Simulation summary

HISS predicts that SnZr2B (space group R-3m, no. 166) (remark: doubtful) has an avg. Fermi velocity vF of 7.335 10⁵ m/s.
DFT (PBEsol) predicts that Ti3Hf3GeSi2 (space group P-62m, no. 189) (remark: without LO-TO splitting) has a maximum zone-center phonon frequency (no LO-TO splitting) of 363 1/cm.
DFT (PBEsol) gives BiCu2YO2Se2 (space group Cm, no. 8) a harmonic average of the effective mass of holes over crystal directions of 0.567 m_e and a total energy with respect to the P4mm-ordered phase of 5.173 meV atom⁻¹.
r2SCAN+D3(BJ) predicts that C14H18Ag2Cl4N2 (space group C2/m) (+1.5% biaxial strain in the (001) plane) (remark: doubtful) has a CBM effective mass of 1.30 m_e.
DFT (PBEsol) predicts that InGa2Al2P5 (space group I-4m2) (-4.5% biaxial strain in the (001) plane, other dimensions held) (remark: without LO-TO splitting) has a maximum zone-center phonon frequency (no LO-TO splitting) of 501 1/cm.
DFT-LDA predicts that NiPS3 (space group C2/m) (+2% uniaxial strain along [100]) has a calculated direct band gap of 0.464 eV. As measured, unstrained NiPS3 (monoclinic layered, C2/m) has a band gap of 1.8 eV (single crystal, spectroscopic ellipsometry).
DFT-LDA gives Al3VZr2 (space group R-3m, no. 166) (spins alternating (10-10) planes) (remark: doubtful: it includes the strain energy of another functional's geometry) a ΔE with respect to the FM-initialized state of -3.61 meV per V atom.
r2SCAN+rVV10 gives Pd6RhCr (space group P4/mmm, no. 123) (remark: doubtful) a net spin moment of 0.00 Bohr magnetons per atom.
MACE-MPA-0 (machine-learned potential) gives TaSrAsO6 (space group P312, no. 149) an E_f of -2.52 eV atom⁻¹.
DFT-LDA gives Pb2SrBaTe4 (space group P2/m, no. 10) an E_f of -1.03 eV atom⁻¹.
PET-MAD-S 1.6 (machine-learned potential) predicts that Ta6CAs5 (space group Amm2) (remark: without LO-TO splitting) has a maximum zone-center phonon frequency (no LO-TO splitting) of 558 1/cm.
LAK gives TiZr4Se5 (space group C2/m, no. 12) a DOS near EF (about ±0.2 eV) of 0.495 states/eV per atom.
DFT (PBEsol) predicts that ThSi2-type YSi2 (space group I41/amd, no. 141) (+3.6% biaxial strain in the (001) plane) has a cell volume per atom of 19.0 A^3/atom. In the lab, unstrained YSi2 (P6/mmm) shows a volume of 17.53 Å³/atom (diffraction).
optB88-vdW predicts that Ni3PdTi2HfP4 (space group Pm, no. 6) (at 8 GPa) has a DOS near EF (about ±0.4 eV) of 0.366 states/eV per atom.
DFT (PBEsol) gives In4NiPd2 (space group R-3m, no. 166) an E_f of -0.25 eV atom⁻¹.
SCAN+rVV10 gives InLaCa2S4 (space group P2/m, no. 10) (+2.4% biaxial strain in the (001) plane) a strain energy of 6.682 meV atom⁻¹ and an average in-plane stress (σxx + σyy)/2 (tensile > 0) of 1.728 GPa.
r2SCAN meta-GGA predicts that NiPd3Ge4 (space group Pm, no. 6) has an E_f of -0.37 eV atom⁻¹.
HSE06 hybrid DFT predicts that Ni3Co (space group P63/mmc) (+2.4% biaxial strain in the (0001) plane, other dimensions held) (remark: doubtful: the cells may be in different spin or electronic states, so their differences needn't come from the stated change) has a net spin moment of 1.08 Bohr magnetons per atom. When unstrained Co0.25Ni0.75 (alloy, Fm-3m) is measured, the saturation moment per atom is 0.89 μB.
DFT (PBEsol) predicts that Cd12Mo (space group Im-3, no. 204) has a DOS near EF (about ±0.4 eV) of 0.427 states/eV per atom.
PET-OMAD-S+D3(BJ) (machine-learned potential) predicts that C10H9N3 (space group P-1, no. 2) (at 1.5 GPa) has a cell volume per atom of 8.5 A^3/atom. In the lab, C10H9N3 (P-1) at ambient pressure shows a volume of 10.40 Å³/atom (200 K, diffraction).
r2SCAN meta-GGA predicts that SnAg3Sr4 (space group Pmm2, no. 25) (+1% biaxial strain in the (001) plane) has an a of 4.568 Å, a cell length b of 4.882 Å, a c-axis length of 11.86 Å, a mass per unit volume of 4.976 g/cm3, a mean NN distance of 3.138 Å and a minimum first-shell coordination distance d_min of Sn of 2.952 Å.
r2SCAN meta-GGA predicts that Zr2WTaC4 (space group R-3m, no. 166) has a cell volume per atom of 11.8 A^3/atom.
DFT (PBEsol) predicts that Sn2Zn4Rh8CdMg (space group I4/mmm, no. 139) has a cell volume per atom of 14.4 A^3/atom.
HSE06 hybrid DFT predicts that MgNa4Si2Se6 (space group C2, no. 5) (remark: doubtful) has a harmonic average of the effective mass of holes over crystal directions of 1.299 m_e.